Simulation summary

PBE run on wurtzite AlSb (P6₃mc, #186) finished: V/N = 30.2 Å³/atom; vs measured: AlSb (F-43m): volume 28.86 Å³/atom (diffraction)
PET-OMat-S (machine-learned potential) run on HgS (P3₂21, #154) finished: V/N = 27.8 Å³/atom; vs measured: volume 23.55 Å³/atom (diffraction)
PBE+D3(BJ) run on HgPSbZn₂ (P4mm, #99) finished: V/N = 23.1 Å³/atom
PBE run on Hf₅N₆Nb (P3̄m1, #164) finished: V/N = 11.5 Å³/atom
r2SCAN run on O₇ScSi₂Y (C2, #5) finished: V/N = 12.2 Å³/atom
RPBE run on CaF2-type NiSi₂ finished: V/N = 13.8 Å³/atom; vs measured: volume 13.17 Å³/atom (diffraction)
PET-MAD-S 1.6 (machine-learned potential) run on orthorhombic GeN₂Zn, +1% (001) biaxial strain finished: V/N = 11.5 Å³/atom; vs measured: unstrained GeN2Zn (Pna21): volume 11.40 Å³/atom (diffraction)
PET-OMat-S+D3(BJ) (machine-learned potential) run on In₂SSe (P6₃mc, #186), 4 GPa finished: V/N = 25.3 Å³/atom
PET-OMAD-S (machine-learned potential) run on ScBiO2Te (I4mm), -2% biaxial strain in the (110) plane finished: V/N = 17.2 Å³/atom
WC run on BGe₂Sc₂ (I4/mmm, #139) finished: V/N = 18.2 Å³/atom
MACE-MPA-0 (machine-learned potential) run on ScCu4In3O8 (C2/m), -0.8% biaxial strain in the (001) plane finished: V/N = 14.0 Å³/atom
PBEsol run on NiO (Fm3̄m, #225), -2% (001) biaxial strain (remark: not the ground state) finished: V/N = 8.6 Å³/atom; vs measured: unstrained NiO (Fm-3m): volume 9.08 Å³/atom (diffraction)
PET-OMat-S (machine-learned potential) run on GaIn₇ (Cmmm, #65), [100] axis strained uniaxially by +1.5% finished: V/N = 26.3 Å³/atom
PBEsol run on CdSe₂Zn (P3m1, #156) finished: V/N = 25.2 Å³/atom
PBEsol run on Ba₂NbO₆Ti (P4/mmm, #123) finished: V/N = 13.1 Å³/atom
PET-OMAD-S (machine-learned potential) run on Pb₃SeTe₂ (I4/mmm, #139) finished: V/N = 31.9 Å³/atom